When Ge4HfSi4Ti2Zr (#21) (-1.5% [010] uniaxial strain) is calculated with CHGNet 0.3.0 (machine-learned potential), the energy difference ΔE with respect to the unstrained lattice is 1.820 meV atom⁻¹ and the uniaxial tensile stress (negative in compression) is -2.282 GPa.
We ran MACE-MPA-0 (machine-learned potential) on palladium disulfide (#205) (using the PdSe2 cell parameters) and found that its C11 is 8.99 GPa, its C12 is 54.46 GPa and its C44 is 27.08 GPa.
When La2O2Te (I4/mmm) is calculated with PBEsol, the calculated lowest direct bandgap is 2.123 eV.
We ran MACE-MPA-0 (machine-learned potential) on intermetallic NbMn2 (#194) (-1% [11-20] uniaxial strain) and found that its energy difference ΔE with respect to the unstrained lattice is 0.676 meV atom⁻¹ and its uniaxial tensile stress (negative in compression) is -1.649 GPa.
We ran GFN1-xTB (tight binding) on ordered Si0.5Sn0.5 (#194) (remark: doubtful: it relaxed to a cell whose proportions differ from the given one's by over 8%) and found that its cell volume per atom is 19 Å3/atom.
When β-cobalt aluminide is calculated with LDA, the compression modulus is 205 GPa. In experiments on it, the bulk modulus is 162 GPa (CsCl type).
We ran SevenNet-0 (machine-learned potential) on MgZnGe2O6 (R3) (+4.5% biaxial strain in the (0001) plane) and found that its energy difference ΔE with respect to the unstrained lattice is 48.10 meV atom⁻¹ and its average of the two in-plane principal stresses (tension taken as positive) is 15.92 GPa.
When LiCuO (lithium copper oxide) (#67) is calculated with r2SCAN, the calculated band-gap energy is 1.4 eV.
We ran MS2 on Pd5NiTe6 (palladium nickel telluride) (#164) (-1.5% [0001] uniaxial strain) and found that its density of states N(E) averaged over approximately E_F ± 0.4 eV is 0.561 states/eV per atom.
When hexagonal boron nitride (+3% [11-20] uniaxial strain) is calculated with rev-vdW-DF2, the energy difference ΔE with respect to the unstrained lattice is 19.75 meV atom⁻¹ and the uniaxial tensile stress (negative in compression) is 23.42 GPa.
We ran PBE on L11 NiCu (R-3m) (at 3 GPa) and found that its cell volume per atom is 11 Å3/atom.
We ran GFN1-xTB (tight binding) on GeSi4C5 (I-4) (on the lattice of SnSi4C5) (remark: doubtful) and found that its effective mass of electrons is 0.42 m_0.
We ran PBEsol on NbW6 (Fmmm) (-3% uniaxial strain along [100]) and found that its a-axis length is 3.070 Å, its cell length b is 4.514 Å, its unit-cell parameter c is 31.73 Å, its density ρ is 18.07 g/cm^3, its mean nearest-neighbor separation is 2.716 Å and its minimum first-shell coordination distance d_min of W is 2.710 Å.
When K2NaGaAs2 (potassium sodium gallium arsenide) (#72) (-2% isotropic strain within the (001) plane) is calculated with SCAN, the calculated band-gap energy is 1.4 eV.
When Na2In2S3 (sodium indium sulfide) (#12) is calculated with PBE0@PBE, the calculated lowest direct bandgap is 2.777 eV.
We ran MACE-MPA-0+D3(BJ) (machine-learned potential) on GaN5O14 (#82) and found that its ΔE_f is -0.7 eV per atom.
We ran r2SCAN on zirconium orthosilicate (#216) (at 5 GPa) and found that its cell volume per atom is 22 Å3/atom. Measurements on ZrSiO4 (I41/amd) at ambient pressure find a volume of 10.97 Å³/atom (diffraction).
When CSn2N4 (Pm) is calculated with HSE06@PBE, the calculated lowest direct bandgap is 0.852 eV.
When Hf2ZrMoN4 (hafnium zirconium molybdenum nitride) (#99) (at 4 GPa) is calculated with r2SCAN, the density of states N(E) averaged over approximately E_F ± 0.2 eV is 0.412 states/eV per atom.
When MgSc2GeO6 (P21/c) is calculated with r²SCAN+D3(BJ), the average ε_∞ is 4.225 and the n_∞ (orientational average) is 2.055.
When GeSeSnTe (#8) is calculated with rSCAN (remark: doubtful: the gap is so narrow that the bands may be crossed or inverted), the calculated band-gap energy is 0.1 eV.
We ran HSE06 on TlBe2BO3F2 (R32) and found that its calculated band-gap energy is 5.8 eV.
We ran PBEsol on Ga3AlSb4 (Cm) (+1.2% biaxial strain in the (001) plane) and found that its energy difference ΔE with respect to the unstrained lattice is 2.321 meV atom⁻¹ and its average of the two in-plane principal stresses (tension taken as positive) is 1.121 GPa.
We ran PBE+U on intermetallic Gd2AuCd11 (#26) and found that its cell volume per atom is 23 Å3/atom.
When Na2FeO3 (Cmc21) (+1% biaxial strain in the (001) plane, other dimensions held) is calculated with PBEsol, the calculated lowest direct bandgap is 0.288 eV.
When CMoSiTa (#160) (+1.6% (0001) biaxial strain, out-of-plane dimension fixed) is calculated with MS2, the density of states N(E) averaged over approximately E_F ± 0.2 eV is 0.782 states/eV per atom and the ⟨v_F⟩ is 3.732 10⁵ m/s.
We ran MACE-MPA-0+D3(BJ) (machine-learned potential) on GeIn8O16Si (#2) and found that its frequency of the lowest Γ-point optical mode (negative values denote imaginary frequencies) is -158.1 cm-1.
When Ga2Ge2Pd3Pt (#6) is calculated with RPBE, the DOS at E_F is 0.262 states/eV per atom.
We ran HSE06@PBE on silicon carbide (#156) (+2.4% (10-10) biaxial strain, out-of-plane dimension fixed) and found that its calculated band-gap energy is 2.5 eV. Experiment gives unstrained SiC (2H, P63mc) a band gap of 3.2 eV.
We ran rev-vdW-DF2 on MoReS4 (molybdenum rhenium sulfide) (#187) and found that its a-axis length is 3.175 Å, its unit-cell parameter c is 12.15 Å, its density ρ is 6.426 g/cm^3 and its mean nearest-neighbor separation is 2.408 Å.
We ran LDA on In4Se3S (Pm-3m) (+1.5% uniaxial strain along [111]) and found that its density of states N(E) averaged over approximately E_F ± 0.2 eV is 0.507 states/eV per atom, its energy difference ΔE with respect to the unstrained lattice is 0.422 meV atom⁻¹ and its uniaxial tensile stress (negative in compression) is 0.526 GPa.
When intermetallic RhAg2Cu2Al5 (#8) is calculated with PBE, the minimum first-shell coordination distance d_min of Ag is 2.611 Å and the maximum first-shell bond length around silver is 2.928 Å.